Computed values

CsBaBr3 in Pnma; DFT (PBE); mean atomic volume 47.3 A^3/atom
tetragonal zirconium silicon sulfide (ZrSiS) in P4/nmm, #129; PET-OMat-S (machine-learned potential); mean atomic volume 17.1 A^3/atom [measured: volume = 16.95 Å³/atom (diffraction)]
trigonal C2PbSi in P3m1, #156, -3% biaxial strain in the (0001) plane; DFT-LDA; mean atomic volume 12.6 A^3/atom
trigonal AuInTe2 in P3m1, #156; DFT (PBEsol); mean atomic volume 33.4 A^3/atom
3R-MoSSe in R3m, +2% uniaxial strain along [11-20]; GFN1-xTB (tight binding); mean atomic volume 18.9 A^3/atom
trigonal LuO3Y in P3m1, #156; DFT (PBEsol); mean atomic volume 12.7 A^3/atom
tetragonal Cs2I6PbSn in P4/m, #83, at 4 GPa; MACE-MPA-0 (machine-learned potential); mean atomic volume 41.7 A^3/atom
monoclinic Ge5HfN8 in Pm, #6; DFT (PBE); mean atomic volume 13.7 A^3/atom
trigonal N6NbTa3V2 in P321, #150, -0.8% biaxial strain in the (0001) plane; DFT (PBEsol); mean atomic volume 10.4 A^3/atom
cubic CoW15 in Pm-3m, #221; DFT (PBEsol); mean atomic volume 15.4 A^3/atom
BaRu2P2 in I4/mmm; revPBE; mean atomic volume 20.5 A^3/atom
orthorhombic GeNi4Si3 in Amm2, #38, +0.75% biaxial strain in the (001) plane; DFT-LDA; mean atomic volume 11.5 A^3/atom
trigonal Al2NP in P3m1, #156; DFT (r2SCAN); mean atomic volume 14.9 A^3/atom
trigonal Ni2RuSi3Zr3 in P3m1, #156; DFT (PBE); mean atomic volume 17.3 A^3/atom
CaF2-type nickel disilicide, at 16 GPa; GFN1-xTB (tight binding); mean atomic volume 13.2 A^3/atom [measured: NiSi2 (Fm-3m) at ambient pressure: volume = 13.17 Å³/atom (diffraction)]
orthorhombic CoGe3Pd2Ti3 in Amm2, #38; DFT (PBE); mean atomic volume 15.2 A^3/atom